DFT results

Crystal  Space group  Case  Functional  Remark  Result  experiment
Li4GeO4  P-1  -  PBE0@PBE  -  calculated smallest direct gap 6.689 eV  -
ordered Ge0.125Si0.875C  R3m, No. 160  -  SevenNet-0 (machine-learned potential)  -  elastic constant C44 102.2 GPa; Poisson's ratio (Hill average) 0.259; Vickers hardness (empirical estimate) 17.67 GPa; longitudinal speed of sound in a polycrystal 10.07 km/s; transverse speed of sound in a polycrystal 5.749 km/s; elastic Debye temperature 863.0 K  -
spherocobaltite (cobaltous carbonate)  -  -  PBE  -  largest spin moment on one atom 2.488 μB  -
In2GaAlO6  Cm  -  vdW-DF-cx  -  calculated smallest direct gap 1.778 eV  -
platinum gold nickel silicide (PtAuNi2Si2)  P3m1, No. 156  -1.5% biaxial strain in (0001), no Poisson relaxation  PBE  -  density of states within about 0.2 eV of the Fermi level 0.358 states/eV per atom  -
Fe2Ba3Ge4O14  C2, No. 5  -  r2SCAN  -  largest spin moment on one atom 4.080 μB  -
NiAs-type MoN  P63/mmc  -0.75% biaxial strain in the (11-20) plane  PBE  -  volume 10.0 Å³/atom  unstrained MoN (P63mc): volume = 10.01 Å³/atom (diffraction)
GeBiGaS4  I-4m2, No. 119  at 1 GPa  PBE  -  change in volume -1.919 %  -
PbHgSSe  R3m  -  PBEsol  -  calculated band gap 0.43 eV  -
ordered Sn0.25Si0.75O2  C2/m, No. 12  -  r2SCAN  -  hole mass (harmonic mean over directions) 1.334 m_e  -
CuAu-ordered copper indium disulfide  -  under uniaxial strain of -2% in the [100] direction  PBEsol  -  lowest optical phonon at the zone centre (negative if imaginary) 58.28 cm⁻¹  -
Bi4AsO4I  C2/m, No. 12  -  r2SCAN  -  calculated smallest direct gap 0.661 eV  -
titanium hafnium niobium sulfide (TiHf2NbS8)  Cmm2, No. 35  -  r2SCAN  -  volume 21.3 Å³/atom  -
Ga6AsSb5  Cm, No. 8  +1% isotropic strain within the (001) plane  r2SCAN  -  lattice constant a 18.80 Å; lattice constant b 4.334 Å; lattice constant c 8.546 Å; density 5.406 g/cm³; mean distance to the nearest neighbour 2.599 Å; shortest distance from Ga to its first shell of neighbours 2.499 Å  -
indium aluminum oxide (InAlO3)  C2/m, No. 12  under uniaxial strain of +3% in the [001] direction  WC  -  electron effective mass 0.28 m_e  -
B8N7P  Pm, No. 6  under uniaxial strain of -1.6% in the [010] direction  PBEsol  -  longest distance from P to its first shell of neighbours 1.844 Å; mean transverse strain 0.208 %  -
tin zinc oxide (SnZnO2)  P4mm, No. 99  at 0.5 GPa  PBE+D3(BJ)  -  volume 16.6 Å³/atom  -
ZnO (zinc monoxide)  -  under +1.8% shear between [1-100] and [0001]  PBE  -  calculated smallest direct gap 0.712 eV  unstrained ZnO (P63mc): band gap = 3.2 eV (bulk)
cubic lead hafnium oxide  -  -  r2SCAN  -  volume 14.1 Å³/atom  PbHfO3 (Pbam): volume = 13.97 Å³/atom (diffraction)
WNbS2Se2  -  isolated sheet, +0.75% in-plane biaxial strain  GFN1-xTB (tight binding)  doubtful: it relaxed to a cell whose proportions differ from the given one's by over 8%  density of states within about 0.2 eV of the Fermi level 0.426 states/eV per atom; energy relative to the unstrained cell 1.377 meV/atom; mean in-plane stress, positive in tension 0.745 N/m  -
MoSe2  -  sheet, on the lattice of MoS2  HSE06@PBE  -  ionization potential 5.27 eV  -
zirconium vanadium nitride (ZrV2N3)  I4/mmm, No. 139  -  MACE-MPA-0 (machine-learned potential)  -  lowest optical phonon at the zone centre (negative if imaginary) 58.52 cm⁻¹  -
scandium platinum antimonide (Sc5PtSb3)  P6_3/mcm, No. 193  -1.5% isotropic strain within the (0001) plane  PBE  -  density of states within about 0.4 eV of the Fermi level 0.921 states/eV per atom; energy relative to the unstrained cell 4.420 meV/atom; mean in-plane stress, positive in tension -1.568 GPa  -
SiC7  P-43m, No. 215  -1% isotropic strain within the (001) plane  HSE06@PBE  -  calculated smallest direct gap 3.864 eV  -